Simulation summary

formula & symmetry & functional & mean atomic volume [Å^3/atom] & measured \\
\hline
delafossite CuAlO2 & R-3m & BLYP & 11 & volume = 10.04 Å³/atom (diffraction) \\
cubic Sc2O3 & - & revTPSS & 12 & volume = 11.80 Å³/atom (diffraction) \\